Computed values

| compound | symmetry | system | functional | remark | result | expt. |
|---|---|---|---|---|---|---|
| ordered Zr0.5Ti0.5Br | P3m1 | 2D form, 2 layers thick | PBE+D3(BJ) | - | density of states within about 0.2 eV of the Fermi energy 0.601 states/eV per atom | - |
| SnHfS4 | Imma | gallium replacing tin (Ga_Sn), 1 out of 4 | DFT (PBEsol) | - | lattice parameter a 7.113 angstrom; lattice constant b 7.192 angstrom; cell length c 10.43 angstrom; average distance from the impurity site to the 6 nearest atoms 2.495 angstrom; lattice volume change on a per-atom basis -2.442 % | - |
| ordered Hf0.5Ti0.5C | R-3m | neutral titanium-site vacancy (V_Ti), 28-atom supercell | DFT (PBEsol) | - | average outward breathing displacement of the defect's nearest neighbours 0.096 angstrom; largest host-atom relaxation distance 0.102 angstrom | - |
| infinite-layer CuCaO2 | - | bismuth replacing copper (Bi_Cu), 1 out of 8 | DFT (r2SCAN) | - | density of states within about 0.4 eV of the Fermi energy 0.160 states/eV per atom | - |
| Heusler AlRu2Nb (1 1 0) | - | 4.4 Å thick layer | DFT (PBEsol) | doubtful: it includes the strain energy of another functional's geometry | surface energy σ 2.7 J/m² | - |
| Y2PtZn | P4/mmm | Al substituting for Zn, 1 in 8 | DFT (PBE) | - | lattice parameter a 3.558 angstrom; cell length c 7.012 angstrom; average distance from the impurity site to the 14 nearest atoms 3.290 angstrom; lattice volume change on a per-atom basis 0.245 % | - |
| argentous oxide | - | (111)-oriented slab, t ≈ 11 Å, outermost O atoms replaced with S | DFT (PBEsol) | - | CBM depth below vacuum 4.6 eV | - |
| BiCu3Se2O8Cl | Pmmn | neutral antisite copper on the selenium sublattice (Cu_Se), 30-atom supercell | SCAN | - | total magnetic moment per cell 5 Bohr magnetons; maximum local spin moment 0.664 Bohr magnetons | - |
| NbTaLiNaO6 | C2 | neutral oxygen-site vacancy (V_O) (site 2 of 3), 30-atom supercell | DFT (PBEsol) | - | calculated largest energy gap near the Fermi level 2.621 eV; calculated energy gap between occupied and unoccupied states 0.905 eV | - |
| PdCoSi2 (1 0 0) | P21 | 13.9 Å thick layer | DFT (r2SCAN) | - | electron work function 4.7 eV | - |
| anatase titania (1 1 0) | - | 6.7 Å thick layer | DFT (PBE) | - | calculated VBM–CBM gap 2.2 eV | bulk TiO2 (anatase, I41/amd): band gap 3.2 eV (bulk value) |
| BaPbSO5 | Cm | - | SevenNet-l3i5 (machine-learned potential) | - | modulus of rigidity (Hill average) 12.56 GPa; polycrystalline Young's modulus (Hill) 33.44 GPa; highest Γ-point phonon frequency of the simulation cell 1065 cm⁻¹; excess enthalpy over a mechanical mixture of C2/m Pb2SO5 and C2/m Ba2SO5 -52.72 meV/atom; Poisson's ratio from the Hill-averaged bulk and shear moduli 0.331; longitudinal acoustic velocity (polycrystalline average) 3.057 km s⁻¹ | - |
| Zr2HfN3 (0 1 0) | Immm | 4.5 Å thick layer | DFT (r2SCAN) | doubtful: it includes the strain energy of another functional's geometry | surface energy σ 1.6 J/m² | - |
| Cd3Br2Cl4 | P-1 | - | PBE+D3(BJ) | - | low-frequency dielectric constant 7 | - |
| Zn6La2Ge3 | P-62m | - | LAK | - | density of states within about 0.4 eV of the Fermi energy 0.138 states/eV per atom | - |
| hafnium diboride | P-3m1 | yttrium replacing hafnium (Y_Hf), 1 out of 18 | DFT (PBE) | - | energy of substitution 1.2 eV | - |
| In2BiSbTe6 | Cm | - | PBE+D3(BJ) | - | lattice parameter a 19.85 angstrom; lattice constant b 4.319 angstrom; cell length c 7.399 angstrom; density ρ 7.003 g/cm^3; avg. NN distance r_NN 2.983 angstrom; conventional-cell β 97.53 ° | - |
| Al3ScO6 | R3 | neutral aluminum-site vacancy (V_Al) (site 2 of 3), pure-element reservoirs, 40-atom supercell | r2SCAN+D3(BJ)-ATM | - | energy of formation 12.8 eV | - |
| gallium bismide (0 0 1) | P4/nmm | 14.1 Å thick layer | DFT (PBEsol) | - | surface energy σ 0.3 J/m² | - |
| ordered Ga0.5In1.5O3 | Cm | - | DFT (PBE) | - | mean atomic volume 14 A^3/atom | - |
| Cd5S2SeTe2 | R3m | (11-20) surface, 4.3 Å film | LAK | - | calculated VBM–CBM gap 2.4 eV | - |
| rock-salt lithium chloride (1 1 0) | Fm-3m | 14.6 Å thick layer | SevenNet-0+D3(BJ) (machine-learned potential) | - | surface energy σ 0.6 J/m² | - |
| ScCsCl3 | Pm-3m | - | SCAN | - | mean atomic volume 27 A^3/atom | ScCsCl3 (P63/mmc): volume 28.28 Å³/atom (diffraction) |
| Ga2InAu2 | P63/mmc | neutral antisite gold on the indium sublattice (Au_In), 30-atom supercell | DFT (r2SCAN) | - | average outward breathing displacement of the defect's nearest neighbours -0.010 angstrom; largest host-atom relaxation distance 0.042 angstrom | - |